orthorhombic AgInTiS3 [Cmcm] | PBEsol | volume 21 Å³/atom
cubic ordered Ta0.25Nb0.75Ni4Al [P-43m] | PBEsol | volume 12 Å³/atom
rhombohedral ScMn3Ni6Cu6 [R3] | PBEsol | volume 12 Å³/atom
rhombohedral IrAlF6 [R-3] | HSE06 | volume 12 Å³/atom
HgTeSe2 [C2/m] | LDA (remark: doubtful: it relaxed to a cell whose proportions differ from the given one's by over 8%) | volume 26 Å³/atom
tetragonal Ta8B3P [P422] | r2SCAN | volume 14 Å³/atom
orthorhombic ordered TiMo0.5W0.5Ag3Al3 [Fmmm] | EAM (force field) | volume 17 Å³/atom
trigonal HfZrCN [P3m1] | PBEsol | volume 12 Å³/atom
tetragonal Cs2CdF4 [I4/mmm] | PET-OMat-S+D3(BJ) (machine-learned potential) | volume 22 Å³/atom
monoclinic Ca4H3F5 [Pm] | r2SCAN | volume 12 Å³/atom
tetragonal Fe4NiAl5 [P4/mmm] | PBEsol | volume 12 Å³/atom
orthorhombic Au5Ag6Cu [Immm] | EAM (force field) | volume 16 Å³/atom
rhombohedral ordered Mg0.5Zn0.5Se0.5Te0.5 [R3m] | PBEsol | volume 27 Å³/atom
triclinic Ag2ZnAsSe3S [P1] | PBEsol | volume 24 Å³/atom
gadolinium aluminate perovskite [Pnma] | rigid-ion Morse (force field) | volume 11 Å³/atom; vs measured: volume 10.38 Å³/atom (295 K, diffraction)
orthorhombic SrCaInN [Cmcm] | r²SCAN+SOC | volume 24 Å³/atom
TeSeO4 [Pmc21] | MACE-MPA-0+D3(BJ) (machine-learned potential) (remark: doubtful: it relaxed to a cell whose proportions differ from the given one's by over 8%) | volume 15 Å³/atom; vs measured: TeSeO4 (P1): volume 15.14 Å³/atom (diffraction)
rhombohedral AuSnSb [R3] | MACE-MPA-0 (machine-learned potential) | volume 26 Å³/atom
cubic KRbCoF6 [F-43m] | PBEsol (remark: doubtful) | volume 16 Å³/atom
ScNbO4 [I41/a] | SevenNet-0 (machine-learned potential) | volume 11 Å³/atom
tetragonal Sc5ZrIn4 [P4/mmm] | PBEsol | volume 22 Å³/atom
monoclinic WNbV2C3 [Cm] | HSE06 | volume 11 Å³/atom
MgCdSSe [Cm] | PBEsol | volume 25 Å³/atom
UO2Cl2 [R-3m] | MACE-MPA-0+D3(BJ) (machine-learned potential) | volume 21 Å³/atom; vs measured: UO2Cl2 (Pnma): volume 20.99 Å³/atom (diffraction)
orthorhombic Cu3AsSe4 [Pmm2] | r2SCAN | volume 22 Å³/atom
TiN [P-62m] | r2SCAN | volume 11 Å³/atom; vs measured: TiN (Fm-3m): volume 9.49 Å³/atom (diffraction)
monoclinic CoNi2Cu2 [C2] | PBEsol | volume 11 Å³/atom
CaF2-type cobalt disilicide | HSE06 | volume 12 Å³/atom; vs measured: volume 12.87 Å³/atom (diffraction)
triclinic Cu2CdSiSe2Te2 [P1] | PET-MAD-S 1.6 (machine-learned potential) | volume 25 Å³/atom
Ti5WRu4 [P4/mmm] | PBEsol | volume 14 Å³/atom
tetragonal TaMo2MnRu2 [I4/mmm] | PBEsol | volume 14 Å³/atom
orthorhombic PtNiCuRu [Imm2] | PBEsol | volume 13 Å³/atom